r²SCAN predicts that C1 Mo1 V1 [P3m1, trigonal] has a volume of 12 Å³ per atom.
r²SCAN gives In1 La1 Sr1 [P6_3/mmc, hexagonal] a volume of 35 Å³ per atom.
r²SCAN gives L12 HfIr3 a volume of 15 Å³ per atom. As measured, HfIr3 (Pm-3m) has a volume of 15.13 Å³/atom (diffraction).
r2SCAN+rVV10 gives C6 I6 [P2_1/c, monoclinic] a volume of 25 Å³ per atom. Experimentally, C6 I6 (P21/c) has a volume of 25.07 Å³/atom (100 K, diffraction).
r²SCAN gives Sr3AlSbO7 [I4mm] a volume of 13 Å³ per atom.
HSE gives O'3-NaNiO2 [C2/m] a volume of 10 Å³ per atom. When it is measured, the volume is 9.98 Å³/atom (diffraction).
r²SCAN predicts that Al2 Fe3 Ga1 [Pmmm, orthorhombic] has a volume of 13 Å³ per atom.
r2SCAN+rVV10 predicts that Ga2 La4 O1 [I4/mmm, tetragonal] has a volume of 27 Å³ per atom.
HSE06+D3 predicts that Ca1 O32 Pb7 Ti12 [Cm, monoclinic] has a volume of 13 Å³ per atom.
r²SCAN gives Ag2 Th1 [P6/mmm, hexagonal] a volume of 23 Å³ per atom. Experiment gives Ag2 Th1 (P6/mmm) a volume of 22.65 Å³/atom (diffraction).
r2SCAN+rVV10 predicts that Hf1 Mo1 O4 [P2_1/c, monoclinic] has a volume of 12 Å³ per atom.
r2SCAN+rVV10 predicts that Bi1 La2 Te1 [R-3m, rhombohedral] has a volume of 35 Å³ per atom.
r2SCAN+rVV10 predicts that kesterite-type Ag2ZnGeSe4 has a volume of 24 Å³ per atom.
r²SCAN gives Cu2ZnSnSe2S2 [Fmm2] a volume of 21 Å³ per atom.
r²SCAN gives AgGe2SbTe4 [Pm] a volume of 28 Å³ per atom.
r²SCAN gives Pr2Zn6Si3 [P-62m] a volume of 18 Å³ per atom.